Computed values

HSE06@PBE run on BiSbSeTe2 (space group Cm), -2.4% uniaxial strain along [100] finished: calculated electronic band gap = 0.36 eV
r2SCAN meta-GGA run on beta-quartz SiO2, +3% uniaxial strain along [0001], other dimensions held (remark: doubtful) finished: reciprocal of the direction-averaged inverse hole effective mass = 2.504 mₑ
PET-OMAD-S (machine-learned potential) run on ordered Ge0.1Si0.9 (space group Imm2), +2.25% shear strain between [100] and [001] finished: E_strain = 2.098 meV per atom, stress in shear = 1.421 GPa
GGA-PBEsol run on Al2GaF9 (space group P4/mmm), -1.5% uniaxial strain along [110], other dimensions held (remark: doubtful) finished: E_strain = 2.402 meV per atom
r2SCAN meta-GGA run on SnSi11 (space group P-4m2), +2% biaxial strain in the (001) plane finished: calculated electronic band gap = 0.36 eV
GGA-PBE run on ordered Ga0.5Al0.5As (space group P3m1) finished: cell volume per atom = 23.6 A^3/atom
PET-OMat-S (machine-learned potential) run on TiPt2NiSi4 (space group Pm) (remark: without LO-TO splitting) finished: highest phonon wavenumber at q = 0 (without LO–TO splitting) = 392 cm^-1
GGA-PBEsol run on ordered Ga0.5Al0.5As0.5Sb0.5 (space group R3m), -1% biaxial strain in the (10-10) plane (remark: without LO-TO splitting) finished: highest phonon wavenumber at q = 0 (without LO–TO splitting) = 331 cm^-1
GFN1-xTB (tight binding) run on β-Si3N4 (space group P63/m), +2.4% uniaxial strain along [1-100], other dimensions held finished: electron effective mass m* = 1.26 mₑ [experiment: Si3N4 (amorphous): electron mass 0.5 m_e (film, approximate value)]
GGA-PBE run on ordered Sn0.5Ge0.5 (space group P6_3mc) finished: G_Hill = 29.17 GPa, Young's modulus E in the Hill approximation = 72.19 GPa, second-order elastic constant C11 = 88.13 GPa, second-order elastic constant C12 = 28.70 GPa, second-order elastic constant C13 = 18.99 GPa, second-order elastic constant C33 = 102.7 GPa
HSE06@PBE run on InGa2AlO6 (space group R3), +1% biaxial strain in the (0001) plane finished: calculated electronic band gap = 3.84 eV
r2SCAN meta-GGA run on In2CaSi2 (space group P4mm), +0.5% uniaxial strain along [001] finished: density of states within about 0.2 eV of the Fermi energy = 0.142 states/eV per atom
PET-OMat-S (machine-learned potential) run on MnFeAs (space group P-62m), -1% biaxial strain in the (0001) plane finished: cell volume per atom = 13.0 A^3/atom [experiment: unstrained MnFeAs (P-62m): volume 13.38 Å³/atom (diffraction)]
r2SCAN meta-GGA run on Ge3SiO8 (space group C2) finished: electron effective mass m* = 0.49 mₑ
GGA-PBE run on CsCl-type RuZr finished: cell volume per atom = 17.5 A^3/atom [experiment: volume 17.21 Å³/atom (diffraction)]
HSE06 hybrid DFT run on InCrO3 (space group Pna21), spins ferromagnetic finished: maximum local spin moment = 2.916 μ_B [experiment: InCrO3 (Pnma): ordered moment 2.5 μB (for Cr, 1.5 K, neutron powder diffraction)]